First-principles data

DFT (r2SCAN) gives PbSi3Ge4 (Cm, #8) a D_calc of 5.145 g/cm³, an average nearest-neighbor distance of 2.435 angstrom, a unit-cell edge length a of 15.04 angstrom, a unit-cell parameter b of 4.020 angstrom, a c-axis lattice parameter of 6.998 angstrom and an interaxial angle β in the conventional cell of 117.4 °.
DFT (PBE) predicts that CoCu (C2/m, #12) (C2/m order) has a D_calc of 8.900 g/cm³, an average nearest-neighbor distance of 2.469 angstrom, a unit-cell edge length a of 10.94 angstrom, a unit-cell parameter b of 2.514 angstrom, a c-axis lattice parameter of 5.112 angstrom and an interaxial angle β in the conventional cell of 102.9 °.
DFT (PBEsol) gives Sr2HfRuO6 (P4/mmm, #123) a D_calc of 7.137 g/cm³, an average nearest-neighbor distance of 2.149 angstrom, a unit-cell edge length a of 5.657 angstrom, a c-axis lattice parameter of 4.005 angstrom and a mean Hf-site bond distance (CN = 6) of 2.024 angstrom.
rev-vdW-DF2 predicts that SnMoSe4 (P-6m2, #187) has a D_calc of 6.392 g/cm³, an average nearest-neighbor distance of 2.659 angstrom, a unit-cell edge length a of 3.521 angstrom, a c-axis lattice parameter of 12.84 angstrom and a mean Se-site bond distance (CN = 3) of 2.659 angstrom.
r²SCAN+D3(BJ) predicts that Ag3AlGa2S3Se3 (Cm, #8) has a D_calc of 5.134 g/cm³, an average nearest-neighbor distance of 2.365 angstrom, a unit-cell edge length a of 6.666 angstrom, a unit-cell parameter b of 10.17 angstrom, a c-axis lattice parameter of 8.300 angstrom and an interaxial angle β in the conventional cell of 108.9 °.
When InSb (F-43m) is measured, the density is 5.78 g/cm³ (300 K). When InSb (P63mc) is measured, a = 4.571, c = 7.522 Å (nanostructure, X-ray diffraction). DFT (PBEsol) predicts that wurtzite InSb has a D_calc of 5.674 g/cm³, an average nearest-neighbor distance of 2.820 angstrom, a unit-cell edge length a of 4.597 angstrom, a c-axis lattice parameter of 7.565 angstrom and a minimum distance from In to any other atom of 2.820 angstrom.
DFT (PBEsol) gives GeTaCSn (Pmm2) a D_calc of 8.306 g/cm³, an average nearest-neighbor distance of 2.235 angstrom, a unit-cell edge length a of 3.238 angstrom, a unit-cell parameter b of 3.721 angstrom, a c-axis lattice parameter of 6.377 angstrom and a mean Ta-site bond distance (CN = 2) of 2.064 angstrom.
DFT (PBEsol) predicts that Ba2MnVO6 (P4/mmm, #123) has a D_calc of 6.689 g/cm³, an average nearest-neighbor distance of 2.087 angstrom, a unit-cell edge length a of 3.916 angstrom, a c-axis lattice parameter of 7.715 angstrom and a mean V-site bond distance (CN = 6) of 1.933 angstrom.
r²SCAN+rVV10 predicts that ScBN2 (P-62m, #189) has a D_calc of 3.245 g/cm³, an average nearest-neighbor distance of 1.628 angstrom, a unit-cell edge length a of 5.244 angstrom, a c-axis lattice parameter of 5.402 angstrom and a mean Sc-site bond distance (CN = 3) of 2.042 angstrom.
DFT (PBEsol) predicts that B4AsSb3 (Amm2) has a D_calc of 5.998 g/cm³, an average nearest-neighbor distance of 2.166 angstrom, a unit-cell edge length a of 3.616 angstrom, a unit-cell parameter b of 7.233 angstrom, a c-axis lattice parameter of 10.24 angstrom and a mean B-site bond distance (CN = 4) of 2.216 angstrom.
DFT (PBE) predicts that Cs2SnCl6 (I4/mmm) has a D_calc of 3.205 g/cm³, an average nearest-neighbor distance of 2.772 angstrom, a unit-cell edge length a of 7.594 angstrom, a c-axis lattice parameter of 10.73 angstrom and a mean Cs-site bond distance (CN = 8) of 3.801 angstrom.
DFT (PBEsol) gives RbCaI3 (Pnma) a D_calc of 4.172 g/cm³, an average nearest-neighbor distance of 3.199 angstrom, a unit-cell edge length a of 10.31 angstrom, a unit-cell parameter b of 4.600 angstrom, a c-axis lattice parameter of 17.00 angstrom and a mean Ca-site bond distance (CN = 6) of 3.107 angstrom.
PBE+D3(BJ) predicts that CdGeO2Br2 (Pmm2, #25) has a D_calc of 5.459 g/cm³, an average nearest-neighbor distance of 2.198 angstrom, a unit-cell edge length a of 3.430 angstrom, a unit-cell parameter b of 3.698 angstrom, a c-axis lattice parameter of 9.037 angstrom and a mean Br-site bond distance (CN = 2) of 2.588 angstrom.
DFT (PBEsol) predicts that AuCuGa2O4 (P-6m2) has a D_calc of 8.419 g/cm³, an average nearest-neighbor distance of 1.946 angstrom, a unit-cell edge length a of 2.984 angstrom, a c-axis lattice parameter of 11.87 angstrom and a mean Au-site bond distance (CN = 2) of 2.083 angstrom.
Experiment gives Sc3InC (Pm-3m) a = 4.54 Å (powder). DFT (PBEsol) gives antiperovskite Sc3InC (Pm-3m) a D_calc of 4.771 g/cm³, an average nearest-neighbor distance of 2.436 angstrom, a unit-cell edge length a of 4.499 angstrom and a mean In-site bond distance (CN = 12) of 3.181 angstrom.
rev-vdW-DF2 gives NbTiSe2Te2 (P3m1, #156) a D_calc of 6.206 g/cm³, an average nearest-neighbor distance of 2.656 angstrom, a unit-cell edge length a of 3.577 angstrom, a c-axis lattice parameter of 13.38 angstrom and a mean Nb-site bond distance (CN = 6) of 2.712 angstrom.
DFT (PBEsol) gives MgHg2S3 (Pmn2_1, #31) a D_calc of 5.905 g/cm³, an average nearest-neighbor distance of 2.493 angstrom, a unit-cell edge length a of 4.122 angstrom, a unit-cell parameter b of 12.27 angstrom, a c-axis lattice parameter of 5.802 angstrom and a mean Hg-site bond distance (CN = 4) of 2.545 angstrom.
DFT (PBE) predicts that NbWAl10 (P312, #149) has a D_calc of 4.765 g/cm³, an average nearest-neighbor distance of 2.772 angstrom, a unit-cell edge length a of 4.951 angstrom, a c-axis lattice parameter of 8.972 angstrom and a mean Nb-site bond distance (CN = 12) of 2.832 angstrom.
Experimentally, ZrO2 (baddeleyite, P21/c) has a density of 5.826 g/cm³. DFT (PBEsol) gives ZrO2 (Pnma, #62) a D_calc of 3.253 g/cm³, an average nearest-neighbor distance of 1.992 angstrom, a unit-cell edge length a of 6.490 angstrom, a unit-cell parameter b of 4.005 angstrom, a c-axis lattice parameter of 9.678 angstrom and a mean Zr-site bond distance (CN = 5) of 2.036 angstrom.
Measurements on In (A6, I4/mmm) find a density of 7.31 g/cm³ (298 K). DFT (r2SCAN) gives fcc In a D_calc of 7.239 g/cm³, an average nearest-neighbor distance of 3.340 angstrom, a unit-cell edge length a of 4.723 angstrom and a mean In-site bond distance (CN = 12) of 3.340 angstrom.
DFT (PBEsol) predicts that Na6SiS (P-6m2, #187) has a D_calc of 1.647 g/cm³, an average nearest-neighbor distance of 2.910 angstrom, a unit-cell edge length a of 5.070 angstrom, a c-axis lattice parameter of 8.970 angstrom and a mean Si-site bond distance (CN = 11) of 3.108 angstrom.
DFT (PBE) gives HfZrMo4 (F-43m) (-2% uniaxial strain along [001]) a D_calc of 9.980 g/cm³, an average nearest-neighbor distance of 2.811 angstrom, a distance from hafnium to the closest atom in its first coordination shell of 3.099 angstrom, a longest center-to-vertex distance in the Hf coordination polyhedron of 3.281 angstrom and a mean strain normal to the load axis of 0.754 %.
DFT (PBE) predicts that SnGe2Pb2 (R3m) has a D_calc of 6.625 g/cm³, an average nearest-neighbor distance of 2.745 angstrom, a unit-cell edge length a of 4.529 angstrom, a c-axis lattice parameter of 57.44 angstrom and a mean Pb-site bond distance (CN = 4) of 2.918 angstrom.
Measurements on unstrained GdB12 (cubic, Fm-3m) find a density of 4.475 g/cm³ (theoretical density). DFT (PBEsol) gives GdB12 (Fm-3m, #225) (+1% uniaxial strain along [110]) a D_calc of 4.533 g/cm³, an average nearest-neighbor distance of 1.804 angstrom, a distance from boron to the closest atom in its first coordination shell of 1.712 angstrom, a longest center-to-vertex distance in the B coordination polyhedron of 1.796 angstrom and a mean strain normal to the load axis of -0.136 %.